Computed values

At the r2SCAN level, TaWS2Se2 (P3m1) shows a calculated bandgap energy of 0.0 eV.

At the rev-vdW-DF2 level, Ge2Ni2O5 (P-3m1) shows a V/N of 12 A^3/atom.

At the r2SCAN level, monoclinic ReSe₄Sn (P2/m, #10) (remark: doubtful) shows a net spin moment of 0.2 μ_B/atom.

According to PBEsol, monoclinic ordered Si₀.₇₅Ge₀.₂₅O₂ (C2, #5) (shear strain of +3.38% between the [010] and [001] directions) has an average electron effective mass of 0.60 m_0.

According to LDA, monoclinic MnTa₂V (P2/m, #10) ((001) biaxial strain, ε = -1%) has a V/N of 14 A^3/atom.

At the PET-OMat-S (machine-learned potential) level, tetragonal BrClZr (P4/nmm, #129) (with the lattice vectors of TiBrCl) shows a frequency of the lowest Γ-point optical mode (negative values denote imaginary frequencies) of 115.8 cm^-1.

According to GFN1-xTB (tight binding), hexagonal molybdenum sulfide selenide (P6̄m2, #187) (remark: doubtful: it relaxed to a cell whose proportions differ from the given one's by over 8%) has a frequency of the lowest Γ-point optical mode (negative values denote imaginary frequencies) of 13.45 cm^-1.

According to PBEsol, LiTaO3 (R-3c) has a V/N of 11 A^3/atom. Experimentally, LiTaO3 (R3c) has a volume of 10.57 Å³/atom (293 K, diffraction).